Computed values

Calculations on a two-dimensional structure of InSb3Se6 with PBE+D3(BJ) (remark: doubtful) yield an ionization potential of 5.24 eV.

With HSE06@PBE, we obtain for GeSiC2 [P3m1, trigonal] a calculated band gap of 2.61 eV.

Calculations on Cd4SSeTe2 [P-42m, tetragonal] with GLLB-SC yield a hole mass (harmonic mean over directions) of 0.230 m_e.

With SevenNet-l3i5 (machine-learned potential), we obtain for MgCO3 [Pnma] a volume of 10.0 Å³/atom. Experiment gives MgCO3 (R-3c) a volume of 9.32 Å³/atom (diffraction).

Calculations on wurtzite AlP [P6_3mc, hexagonal] with GW (G₀W₀@PBE) yield a calculated smallest direct gap of 3.302 eV. As measured, AlP (zincblende, F-43m) has a smallest direct gap of 3.62 eV (300 K, excitonic gap, photoluminescence).

Calculations on cubic PbZrO3 [Pm-3m] with revPBE yield a volume of 14.8 Å³/atom. Experimentally, PbZrO3 (Pbam) has a volume of 14.25 Å³/atom (300 K, diffraction).

Calculations on GaSn2N [P6_3/mmc, hexagonal] with WC yield a volume of 19.1 Å³/atom.

Calculations on HfTiO4 [P-4m2, tetragonal] with PBEsol+U (remark: doubtful) yield a hole mass (harmonic mean over directions) of 1.169 m_e.